Relaxed structures from a DFT study of Pb on Ga's site in ZnInGaO4 (R3m); ordered model

They can include metastable forms, forms that only their symmetry keeps from distorting, and reference structures, such as a clean host or a free molecule. Many lattices were held, and may come from another functional.

A supercell with the defect (8 Ga, 9 In, 36 O, 1 Pb and 9 Zn atoms, charge +1), relaxed in r2SCAN:
63
Lattice="-4.9757 -8.6182 0 -9.9514 0 0 3.3171 -3.8303 -8.603" pbc="T T T"
O -3.315 -7.659 -8.206
O -8.289 -10.53 -8.042
O -4.994 -10.54 -8.042
O -1.642 -10.532 -8.05
O -6.65 -7.671 -8.042
O 0.014 -7.669 -8.048
O -4.967 -4.773 -8.05
O -1.659 -4.77 -8.048
O 1.655 -4.789 -8.036
Ga -11.566 -10.576 -6.067
Ga -5.021 -10.579 -6.064
Ga -8.291 -10.533 -6.073
O -3.318 -9.75 -6.114
O -9.947 -9.58 -6.087
O -6.639 -9.58 -6.087
Ga -9.894 -7.678 -6.071
Ga -6.695 -7.679 -6.064
Pb -3.317 -7.663 -6.105
O -8.295 -6.698 -6.072
O -5.124 -6.619 -6.114
O -1.513 -6.62 -6.116
Ga -8.295 -4.79 -6.071
Ga -4.99 -4.73 -6.067
Ga -1.644 -4.731 -6.071
O -6.641 -3.836 -6.088
O -3.318 -3.826 -6.087
O 0.005 -3.837 -6.072
O -9.966 -7.665 -4.116
O -6.621 -7.669 -4.113
O -8.289 -4.786 -4.125
O -4.969 -4.795 -4.114
O -1.669 -4.8 -4.116
O -6.636 -1.907 -4.114
O -3.315 -1.914 -4.126
O 0.001 -1.901 -4.113
O -3.315 -7.66 -4.025
In -9.947 -9.573 -3.055
In -8.295 -6.707 -3.066
In -9.955 -3.832 -3.065
In -6.632 -3.829 -3.053
In -3.312 -3.829 -3.055
In -13.267 -9.606 -2.981
In -6.636 -9.577 -3.041
In -11.577 -6.685 -2.97
In -5.001 -6.687 -2.981
O -11.605 -8.619 -1.977
O -8.29 -8.614 -1.99
O -4.974 -8.618 -1.969
O -9.925 -5.731 -1.979
O -6.654 -5.74 -1.99
O -3.315 -5.742 -1.977
O -8.297 -2.893 -1.989
O -4.968 -2.869 -2.005
O -1.653 -2.874 -1.99
Zn -6.641 -5.841 -0.05
Zn -4.888 -2.82 -0.067
Zn -11.604 -8.606 -0.011
Zn -8.288 -8.618 -0.027
Zn -13.257 -5.744 -0.011
Zn -9.953 -5.745 -0.013
Zn -1.657 -2.867 -0.027
Zn -8.379 -2.829 -0.05
Zn -0.004 -0.001 -0.002

A supercell with the defect (24 Ga, 25 In, 100 O, 1 Pb and 25 Zn atoms, charge +1), relaxed in r2SCAN:
175
Lattice="-8.2929 -4.7879 8.603 0 9.5758 8.603 -8.2929 4.7879 -8.603" pbc="T T T"
Ga -9.947 3.833 -6.078
Ga -6.64 3.833 -6.078
O -8.293 4.788 -6.091
Ga -8.293 6.697 -6.078
O -9.947 3.833 -4.122
O -6.639 3.833 -4.122
O -8.293 6.698 -4.122
In -9.956 1.915 -3.062
In -6.631 1.915 -3.062
In -11.612 4.784 -3.062
In -8.293 4.788 -3.051
In -4.974 4.784 -3.062
In -9.95 7.664 -3.062
In -6.637 7.664 -3.062
In -13.271 1.914 -3.043
In -3.315 1.914 -3.043
In -8.293 10.535 -3.043
O -11.608 2.874 -1.99
O -8.293 2.864 -2
O -4.979 2.874 -1.99
O -9.959 5.75 -2
O -6.627 5.75 -2
O -8.293 8.615 -1.99
Zn -8.293 2.761 -0.061
Zn -10.049 5.801 -0.061
Zn -6.538 5.801 -0.061
Zn -11.626 2.864 -0.025
Zn -4.961 2.864 -0.025
Zn -8.293 8.636 -0.025
O -8.293 4.788 0.397
O -13.275 1.911 0.559
O -9.974 1.904 0.558
O -6.612 1.904 0.558
O -3.311 1.911 0.559
O -11.632 4.774 0.558
O -4.955 4.774 0.558
O -9.95 7.686 0.558
O -6.636 7.686 0.558
O -8.293 10.541 0.559
Ga -11.626 -0.97 2.529
Ga -8.293 -0.967 2.532
Ga -4.96 -0.97 2.529
O -13.274 -0.004 2.518
O -9.966 -0.034 2.521
O -6.621 -0.034 2.52
O -3.312 -0.004 2.518
Ga -13.285 1.906 2.526
Ga -10.005 1.851 2.537
Ga -6.581 1.851 2.537
Ga -3.302 1.906 2.526
O -8.293 2.691 2.489
O -14.933 2.87 2.518
O -11.621 2.866 2.521
O -4.965 2.866 2.521
O -1.653 2.87 2.518
Ga -14.946 4.78 2.529
Ga -11.693 4.774 2.537
Pb -8.293 4.788 2.499
Ga -4.893 4.774 2.537
Ga -1.64 4.781 2.529
O -13.305 5.75 2.521
O -10.109 5.836 2.488
O -6.478 5.836 2.488
O -3.281 5.75 2.521
Ga -13.277 7.665 2.532
Ga -9.981 7.739 2.537
Ga -6.605 7.739 2.537
Ga -3.309 7.665 2.532
O -11.632 8.647 2.521
O -8.293 8.631 2.521
O -4.954 8.647 2.52
Ga -11.613 10.553 2.529
Ga -8.293 10.551 2.526
Ga -4.973 10.553 2.529
O -9.952 11.497 2.518
O -6.634 11.497 2.518
O -11.614 -0.963 4.482
O -8.293 -0.958 4.482
O -4.972 -0.963 4.482
O -13.269 1.915 4.479
O -9.949 1.92 4.493
O -6.637 1.92 4.493
O -3.318 1.915 4.479
O -14.934 4.787 4.482
O -11.605 4.788 4.493
O -4.982 4.788 4.493
O -1.652 4.787 4.482
O -13.269 7.66 4.482
O -9.949 7.656 4.493
O -6.637 7.656 4.493
O -3.317 7.66 4.482
O -11.613 10.539 4.482
O -8.293 10.533 4.479
O -4.973 10.539 4.482
O -8.293 4.788 4.585
In -8.293 -2.876 5.557
In -9.957 -0.012 5.556
In -6.63 -0.012 5.556
In -8.293 2.831 5.639
In -11.616 2.869 5.56
In -4.971 2.869 5.56
In -13.281 5.747 5.556
In -3.305 5.747 5.556
In -9.988 5.766 5.639
In -6.599 5.766 5.639
In -14.93 8.62 5.557
In -11.618 8.628 5.556
In -8.293 8.624 5.56
In -4.968 8.628 5.556
In -1.656 8.62 5.557
O -9.951 -1.92 6.618
O -6.635 -1.92 6.618
O -8.293 0.927 6.636
O -11.611 0.955 6.617
O -4.976 0.955 6.617
O -13.271 3.831 6.617
O -9.955 3.828 6.638
O -6.632 3.828 6.639
O -3.315 3.831 6.617
O -14.931 6.705 6.618
O -11.637 6.718 6.636
O -8.293 6.706 6.639
O -4.949 6.718 6.636
O -1.655 6.705 6.618
O -13.273 9.578 6.618
O -9.954 9.577 6.617
O -6.633 9.577 6.617
O -3.313 9.578 6.618
Zn -9.947 -1.922 8.589
Zn -6.639 -1.922 8.589
Zn -8.293 0.946 8.61
Zn -11.59 0.956 8.585
Zn -4.996 0.956 8.585
Zn -13.26 3.849 8.585
Zn -9.956 3.828 8.618
Zn -6.63 3.828 8.618
Zn -3.326 3.849 8.585
Zn -14.93 6.71 8.588
Zn -11.62 6.709 8.61
Zn -8.293 6.708 8.618
Zn -4.966 6.709 8.61
Zn -1.656 6.71 8.588
Zn -13.277 9.575 8.588
Zn -9.963 9.559 8.585
Zn -6.623 9.559 8.585
Zn -3.309 9.575 8.589
O -8.293 -2.876 9.159
O -9.949 -0.011 9.16
O -6.637 -0.011 9.16
O -11.621 2.867 9.164
O -8.293 2.866 9.156
O -4.966 2.867 9.164
O -9.957 5.749 9.156
O -6.629 5.749 9.156
O -13.277 5.753 9.16
O -3.309 5.753 9.16
O -14.93 8.62 9.159
O -11.621 8.621 9.16
O -8.293 8.63 9.164
O -4.965 8.622 9.16
O -1.656 8.62 9.159
O -8.293 0.96 11.11
Ga -8.293 2.873 11.133
O -9.948 3.832 11.105
O -6.638 3.832 11.105
Ga -9.951 5.745 11.133
Ga -6.635 5.745 11.133
O -11.608 6.702 11.11
O -8.293 6.699 11.105
O -4.978 6.702 11.11
O -8.293 2.873 13.082
O -9.951 5.745 13.082
O -6.635 5.745 13.082
O -8.293 4.788 15.221
Zn -8.293 4.788 17.192

A supercell with the defect (8 Ga, 9 In, 36 O, 1 Pb and 9 Zn atoms, charge +1), relaxed in HSE06:
63
Lattice="-4.9688 -8.6062 0 -9.9376 0 0 3.3125 -3.825 -8.6122" pbc="T T T"
O -3.311 -7.648 -8.185
O -8.279 -10.516 -8.041
O -4.984 -10.525 -8.041
O -1.645 -10.518 -8.048
O -6.639 -7.658 -8.04
O 0.01 -7.657 -8.047
O -4.963 -4.77 -8.048
O -1.658 -4.767 -8.047
O 1.652 -4.783 -8.035
Ga -11.554 -10.562 -6.069
Ga -5.014 -10.564 -6.066
Ga -8.282 -10.519 -6.075
O -3.315 -9.723 -6.106
O -9.937 -9.566 -6.086
O -6.631 -9.567 -6.086
Ga -9.883 -7.665 -6.072
Ga -6.686 -7.667 -6.066
Pb -3.314 -7.652 -6.102
O -8.285 -6.691 -6.072
O -5.107 -6.617 -6.106
O -1.524 -6.618 -6.108
Ga -8.285 -4.784 -6.073
Ga -4.986 -4.726 -6.069
Ga -1.642 -4.727 -6.072
O -6.632 -3.83 -6.085
O -3.315 -3.823 -6.086
O 0.001 -3.831 -6.072
O -9.953 -7.654 -4.116
O -6.615 -7.657 -4.114
O -8.28 -4.781 -4.126
O -4.964 -4.789 -4.115
O -1.667 -4.793 -4.116
O -6.629 -1.905 -4.115
O -3.312 -1.913 -4.128
O -0.001 -1.9 -4.114
O -3.312 -7.65 -4.037
In -9.934 -9.56 -3.063
In -8.285 -6.698 -3.071
In -9.943 -3.827 -3.07
In -6.624 -3.825 -3.063
In -3.309 -3.824 -3.063
In -13.25 -9.593 -2.99
In -6.628 -9.565 -3.05
In -11.563 -6.676 -2.979
In -4.995 -6.679 -2.991
O -11.592 -8.607 -1.99
O -8.28 -8.603 -2.002
O -4.967 -8.605 -1.983
O -9.915 -5.724 -1.99
O -6.644 -5.732 -2.002
O -3.312 -5.736 -1.99
O -8.286 -2.888 -2.001
O -4.963 -2.866 -2.018
O -1.652 -2.869 -2.002
Zn -6.632 -5.826 -0.054
Zn -8.362 -2.829 -0.054
Zn -4.886 -2.82 -0.073
Zn -11.59 -8.596 -0.014
Zn -8.279 -8.606 -0.03
Zn -4.974 -8.608 -0.008
Zn -9.939 -5.737 -0.015
Zn -3.304 -5.737 -0.014
Zn -1.656 -2.865 -0.03

A supercell with the defect (8 Ga, 9 In, 36 O, 1 Pb and 9 Zn atoms, charge +1), relaxed in PBEsol:
63
Lattice="-4.9748 -8.6167 0 -9.9497 0 0 3.3166 -3.8296 -8.5971" pbc="T T T"
O -3.315 -7.657 -8.202
O -8.289 -10.529 -8.038
O -4.995 -10.539 -8.038
O -1.642 -10.532 -8.046
O -6.651 -7.671 -8.038
O 0.014 -7.669 -8.044
O -4.968 -4.77 -8.045
O -1.66 -4.768 -8.044
O 1.653 -4.789 -8.031
Ga -11.564 -10.576 -6.061
Ga -5.022 -10.577 -6.059
Ga -8.291 -10.532 -6.068
O -3.318 -9.751 -6.115
O -9.947 -9.579 -6.083
O -6.641 -9.58 -6.082
Ga -9.892 -7.677 -6.065
Ga -6.695 -7.679 -6.059
Pb -3.317 -7.662 -6.098
O -8.294 -6.698 -6.067
O -5.126 -6.618 -6.113
O -1.512 -6.618 -6.116
Ga -8.295 -4.79 -6.065
Ga -4.99 -4.729 -6.061
Ga -1.645 -4.73 -6.065
O -6.641 -3.836 -6.083
O -3.319 -3.826 -6.083
O 0.003 -3.836 -6.067
O -9.966 -7.664 -4.11
O -6.621 -7.667 -4.107
O -8.289 -4.786 -4.118
O -4.97 -4.795 -4.107
O -1.67 -4.8 -4.11
O -6.638 -1.907 -4.107
O -3.317 -1.915 -4.12
O 0 -1.9 -4.106
O -3.316 -7.659 -4.014
In -9.947 -9.572 -3.05
In -8.295 -6.707 -3.061
In -9.955 -3.831 -3.061
In -3.313 -3.829 -3.05
In -13.267 -9.606 -2.975
In -6.637 -9.576 -3.038
In -11.576 -6.684 -2.966
In -5.003 -6.687 -2.976
In -6.632 -3.829 -3.048
O -11.605 -8.618 -1.974
O -8.29 -8.613 -1.987
O -4.975 -8.617 -1.966
O -9.925 -5.73 -1.975
O -6.655 -5.739 -1.984
O -3.316 -5.741 -1.974
O -8.297 -2.894 -1.984
O -4.97 -2.87 -2
O -1.654 -2.873 -1.987
Zn -4.888 -2.82 -0.063
Zn -11.604 -8.605 -0.01
Zn -8.288 -8.616 -0.027
Zn -6.64 -5.838 -0.044
Zn -13.256 -5.744 -0.01
Zn -9.953 -5.744 -0.012
Zn -1.658 -2.867 -0.027
Zn -8.377 -2.829 -0.044
Zn -0.006 -0.002 -0.001
